First-principles data

At the HSE06 level, Cs$_{3}$As (No. 185) shows a mean atomic volume of 49 Å^3/atom. Experiment gives it a volume of 46.77 Å³/atom (293 K, diffraction).
At the MS2 level, alpha-AgGaO$_{2}$ shows an incompressibility of 156 GPa. As measured, it has a bulk modulus of 169 GPa (3-layer polytype, powder, synchrotron XRD to 9.7 GPa).
At the vdW-DF-cx level, β-SrCN$_{2}$ (No. 166) shows a computed E$_{g}$^dir of 4.30 eV.
According to PBEsol, FeTe$_{2}$O$_{5}$Br (No. 14) has a unit cell dimension a of 13.265 angstrom, a b of 6.588 angstrom, a lattice constant c of 14.166 angstrom and a lattice parameter β of 107.82 deg.
At the r2SCANh level, B$_{2}$S$_{3}$-I shows a computed E$_{g}$^dir of 3.33 eV.
According to r2SCAN, CeB$_{4}$ (No. 127) has a unit cell dimension a of 7.179 angstrom and a lattice constant c of 4.075 angstrom. As measured, it has a = 7.21, c = 4.09 Å (D1e).
According to HSE06, LaCuOS (P4/nmm) (on the r2SCAN structure) has a computed bandgap energy of 2.9 eV. In the lab, it shows a band gap of 3.14 eV (tetragonal, direct).
At the HSE06+D3 level, Cs$_{5}$P$_{5}$Se$_{12}$ (No. 81) shows a mean atomic volume of 31 Å^3/atom. Measurements on it find a volume of 33.46 Å³/atom (292 K, diffraction).